{"formula": "AgAuCl4", "sg": "No. 12", "case": "under uniaxial strain of +1.5% in the [001] direction", "xc": "HSE06+D3", "calculated energy gap [eV]": 1.93}
{"formula": "Rb2PbHfSe4", "sg": "No. 10", "case": "cell parameters taken from K2PbHfSe4", "xc": "hybrid DFT (HSE06)", "calculated energy gap [eV]": 1.12}
{"formula": "FeSn2", "sg": "Fddd", "xc": "hybrid DFT (HSE06)", "calculated energy gap [eV]": 0.00}
{"formula": "Hf3Zr3PtSb2", "sg": "P-62m", "xc": "DFT (PBEsol)", "calculated energy gap [eV]": 0.00}
{"formula": "wolframite-type GaTaO4", "measured": "band gap = 4.61 eV (powder, diffuse reflectance)", "xc": "DFT (PBEsol)", "calculated energy gap [eV]": 3.51}
{"formula": "Cd2Si2SbPAs2", "sg": "C2", "xc": "DFT (r2SCAN)", "calculated energy gap [eV]": 0.93}
{"formula": "MnPdSeS3", "sg": "No. 8", "case": "+1.6% uniaxial deformation along [010], cell otherwise fixed", "xc": "hybrid DFT (HSE06)", "calculated energy gap [eV]": 0.00}
{"formula": "Sn3Se4Te2", "sg": "No. 8", "case": "at a pressure of 4.5 GPa", "xc": "r2SCAN+rVV10", "calculated energy gap [eV]": 0.00}